Computed values

Task: estimate the DFT-PBEsol result for the (11-20) surface of Si3C (R3m) (9.9 Å film).
Answer: work function 4.8 eV

Task: estimate the PW91 result for Hf2ZrTi3N6 (P2/m, no. 10).
Answer: density of states within about 0.4 eV of the Fermi level 0.426 states/eV per atom

Task: estimate the MS2 result for ZrMoS4 (P-6m2, no. 187).
Answer: density of states within about 0.4 eV of the Fermi level 0.165 states/eV per atom

Q: What does DFT-PBEsol give for vanadium replacing Nb in a sheet of NbWS4 (on 1 of 6 sublattice sites)?
A: The lattice constant a is 3.219 Å, the lattice constant b is 5.591 Å, the height between the outermost atoms is 3.132 Å, the mean distance from the doped site to its 6 nearest neighbours is 2.351 Å and the change in area per atom is -0.923 %.

Task: estimate the vdW-DF-cx result for ordered MoS1.25Se0.75 (P3m1, no. 156).
Answer: computed gap between filled and empty levels 0.179 eV

Task: estimate the DFT-PBE result for a free-standing 2D crystal of ordered WS1.5Se0.5 (Cm, no. 8) (1L nanosheet).
Answer: ionization potential 5.5 eV

Q: What does DFT-PBEsol give for the ordered Hf0.5Zr0.5N (100) surface (Pmmn, no. 59) (9.4 Å thick)?
A: The surface energy is 2.8 J/m².

Q: What does DFT-PBE give for KLiAu2S2 (Amm2)?
A: The lattice constant b is 5.872 Å, the density is 5.247 g/cm³, the mean distance to the nearest neighbour is 2.513 Å and the mean distance from Li to its 4 nearest neighbours is 2.832 Å.

Task: estimate the DFT-PBE result for the MnP-type PdSi (100) surface (8.4 Å thick).
Answer: density of states within about 0.2 eV of the Fermi level 0.377 states/eV per atom

Q: What does DFT (r2SCAN) give for a slab model of the (001) surface of CrB (about 9 Å thick, with niobium in place of the outermost chromium)?
A: The work function is 3.7 eV.

Task: estimate the revPBE result for zinc-blende GaP (F-43m).
Answer: volume 22 Å³ per atom
In the lab, it shows a volume of 20.24 Å³/atom (diffraction).

Task: estimate the BKS (force field) result for stishovite (SiO2) (P4_2/mnm, no. 136).
Answer: volume 8 Å³ per atom
Experimentally, SiO2 (P42/mnm) has a volume of 7.76 Å³/atom (diffraction).